Calculated properties

Q: What does LAK give for Al2Ga2NAs3 (Cm)?
A: The computed direct gap E_g,dir is 0.316 eV.

Q: What does DD-RSH-CAM give for LuCuO2 (P6_3/mmc)?
A: The computed direct gap E_g,dir is 5.193 eV.

Task: estimate the CAM-B3LYP result for Sn3SSe2 (C2/c) (on the lattice of Pb3SSe2).
Answer: computed direct gap E_g,dir 2.468 eV

Task: estimate the DFT (PBEsol) result for RhBiSe (P2_13) (on the lattice of RhSbSe).
Answer: computed direct gap E_g,dir 0.702 eV

Task: estimate the HSE06 hybrid DFT result for SnPbGe2Si8 (P1) (+2.4% biaxial strain in the (010) plane, other dimensions held).
Answer: computed direct gap E_g,dir 0.912 eV, ΔE vs. the undeformed cell 15.24 meV per atom and average in-plane stress (tensile positive) 4.224 GPa

Q: What does DFT (PBEsol) give for Sc2SiO5 (scandium monosilicate) (I4_1/amd)?
A: The computed direct gap E_g,dir is 2.757 eV.

Task: estimate the HSE06 hybrid DFT result for Ga5AlP2As4 (R3) (+3.6% uniaxial strain along [1-100], other dimensions held).
Answer: computed direct gap E_g,dir 1.268 eV, ΔE vs. the undeformed cell 12.40 meV per atom and uniaxial stress σ (positive in tension) 4.840 GPa

Task: estimate the HSE06 hybrid DFT result for NaLi2SbBr6 (R-3).
Answer: computed direct gap E_g,dir 3.777 eV and directionally averaged hole effective mass (harmonic mean) 2.913 m_0

Q: What does HSE06 hybrid DFT give for In2Al5P3As4 (R3m)?
A: The computed direct gap E_g,dir is 1.819 eV and the directionally averaged hole effective mass (harmonic mean) is 0.285 m_0.

Q: What does HSE06 hybrid DFT give for Mg2Cd3S5 (R-3m)?
A: The computed direct gap E_g,dir is 2.417 eV.

Q: What does HSE06+D3(BJ) give for ZrTiSe4 (P2/m) (+3% biaxial strain in the (100) plane, other dimensions held) (remark: doubtful)?
A: The computed direct gap E_g,dir is 0.457 eV.

Task: estimate the r2SCAN meta-GGA result for Cd5STe4 (R3m) (-1.6% uniaxial strain along [1-100]).
Answer: computed direct gap E_g,dir 0.661 eV

Task: estimate the HSE06 hybrid DFT result for HgZn4Se4Te (Imm2).
Answer: computed direct gap E_g,dir 1.183 eV

Task: estimate the HISS result for AgIrS2 (P-3m1).
Answer: computed direct gap E_g,dir 2.280 eV, directionally averaged hole effective mass (harmonic mean) 0.449 m_0, single-crystal elastic constant C11 203.0 GPa, single-crystal elastic constant C12 80.48 GPa, single-crystal elastic constant C13 76.90 GPa and single-crystal elastic constant C33 121.6 GPa

Q: What does HSE06 hybrid DFT give for Ag6As2O6SeS (R3)?
A: The computed direct gap E_g,dir is 1.732 eV.

Task: estimate the HSE06+D3(BJ) result for InGaI6 (C2) (on the lattice of InGaAt6).
Answer: computed direct gap E_g,dir 2.286 eV

Q: What does HSE06+D3(BJ) give for HfZrSe2Te2 (Cm) (+1.5% biaxial strain in the (100) plane) (remark: doubtful: the gap is so narrow that the bands may be crossed or inverted)?
A: The computed direct gap E_g,dir is 0.137 eV.

Task: estimate the PBE0 result for Sn2S3Se (P-1).
Answer: computed direct gap E_g,dir 2.383 eV

Q: What does HSE06 hybrid DFT give for wurtzite zinc(II) selenide (P6_3mc) (-1.5% biaxial strain in the (10-10) plane)?
A: The computed direct gap E_g,dir is 2.522 eV.
In experiments on unstrained ZnSe (wurtzite, P63mc), the band gap is 2.8 eV.

Q: What does rev-vdW-DF2 give for Na4TlI5 (Immm)?
A: The computed direct gap E_g,dir is 3.082 eV.

Q: What does BEEF-vdW give for Sc3Bi2AgSe8 (R3m)?
A: The computed direct gap E_g,dir is 1.351 eV.

Q: What does DSH give for wurtzite aluminium phosphide (P6_3mc) (+1% biaxial strain in the (0001) plane)?
A: The computed direct gap E_g,dir is 3.155 eV.
Measurements on unstrained AlP (zincblende, F-43m) find a smallest direct gap of 3.63 eV (at zone centre, extrapolated to 0 K).

Q: What does r2SCAN meta-GGA give for KLaS2 (potassium lanthanum sulfide) (R-3m)?
A: The computed direct gap E_g,dir is 3.258 eV.

Q: What does evGW0@r2SCAN give for Y2In2GaN5 (R-3m) (-1.5% biaxial strain in the (10-10) plane)?
A: The computed direct gap E_g,dir is 2.244 eV.

Q: What does HSE06 hybrid DFT give for Cs5AgCl4 (I4/mmm) (on the lattice of Cs5AgBr4)?
A: The computed direct gap E_g,dir is 1.976 eV.

Q: What does LDA+U give for Mo2CrS2Se4 (P3m1) (-3% biaxial strain in the (0001) plane, other dimensions held) (remark: not the ground state; doubtful)?
A: The computed direct gap E_g,dir is 0.150 eV.

Task: estimate the HISS result for MgCu2SiSeTe3 (Cm) (+2.25% biaxial strain in the (001) plane, other dimensions held).
Answer: computed direct gap E_g,dir 1.974 eV, ΔE vs. the undeformed cell 9.614 meV per atom and average in-plane stress (tensile positive) 2.468 GPa

Task: estimate the HSE06 hybrid DFT result for Ca2ScO3Cl (P4/nmm).
Answer: computed direct gap E_g,dir 5.611 eV

Q: What does GW (G₀W₀@PBE) give for SrI2 (R-3m)?
A: The computed direct gap E_g,dir is 5.806 eV.

Q: What does DD-r2SCANH give for CuInSnTe3Se (P1)?
A: The computed direct gap E_g,dir is 0.990 eV.

Q: What does DFT (PBEsol) give for wurtzite AlAs (P63mc) (at 1 GPa)?
A: The computed direct gap E_g,dir is 1.747 eV.
Experiment gives AlAs (cubic, F-43m) at ambient pressure a smallest direct gap of 2.95 eV.

Q: What does GW (G₀W₀@PBE) give for gamma-cuprous iodide (F-43m) (at 0.5 GPa)?
A: The computed direct gap E_g,dir is 2.178 eV.
Experiment gives CuI (F-43m) at ambient pressure a band gap of 2.95 eV.